1. GeSi5N8 in Pm, -2.4% biaxial strain in the (001) plane: DFT (PBE) (remark: doubtful) direction-averaged hole mass mh (harmonic mean) 1.287 mₑ
2. CsRbBr2 in P-3m1, no. 164: DFT (PBEsol) atomic volume 43.2 Å³ per atom
3. NbSi3C2Ge2 in P3m1: MACE-MPA-0 (machine-learned potential) (remark: without LO-TO splitting) maximum zone-center phonon frequency (no LO-TO splitting) 768 cm-1
4. LaCu2Si2 in I4/mmm, no. 139, uniaxial [110] strain of +3%: PET-OMAD-S (machine-learned potential) atomic volume 16.7 Å³ per atom
5. cubic BaTiO3 in Pm-3m, no. 221, shear strain of +5.4% between the [001] and [110] directions: r2SCAN meta-GGA electron effective mass m* 0.63 mₑ [lab value: unstrained BaTiO3 (P4mm): electron mass = 6.5 m_e]
6. MnFe2Ni9 in P4/mmm, no. 123, ε_biax = +2.25% in the (001) plane, all other strains zero: RPBE theoretical band-gap energy 0.00 eV
7. SnPbZr2O6 in P4/mmm, no. 123: MACE-MPA-0 (machine-learned potential) formation energy -2.48 eV per atom
8. SrHfH6 in C2/m, no. 12: PET-MAD-S 1.6 (machine-learned potential) lowest optical phonon frequency at Γ (imaginary shown as negative) -547.2 cm-1
9. Li6Hf2O7 in C2/c, no. 15, +3% (001) biaxial strain: PET-OMat-S (machine-learned potential) strain energy Es 14.60 meV atom⁻¹, ⟨σ∥⟩ (tension positive) 7.123 GPa
10. NiCoSi2 in P21, no. 4: DFT (PBE) formation energy -0.52 eV per atom
11. TlSe-type TlS: PET-OMat-S (machine-learned potential) atomic volume 27.7 Å³ per atom [lab value: volume = 25.76 Å³/atom (diffraction)]
12. In in Fm-3m: DFT (PBE) density 6.964 g/cm³, average nearest-neighbor distance 3.383 Å, unit-cell parameter a 4.784 Å, average nearest-neighbor distance at the 12-coordinate In site 3.383 Å [lab value: In (tetragonal, I4/mmm): density = 7.29 g/cm³ (calculated from X-ray cell)]
13. GaInN2 in Cmmm, no. 65: DFT (PBE) (remark: doubtful: it includes the strain energy of another functional's geometry) formation energy 0.09 eV per atom
14. GaB5N4P2 in Amm2, no. 38, at p = 1.5 GPa: GFN1-xTB (tight binding) atomic volume 11.3 Å³ per atom
15. rock salt SiC in Fm-3m, no. 225: DFT (PBE) DOS near EF (about ±0.2 eV) 0.141 states/eV per atom
16. Zn3S2Se in I-4m2, no. 119, -0.5% (001) biaxial strain: DFT-LDA electron effective mass m* 0.14 mₑ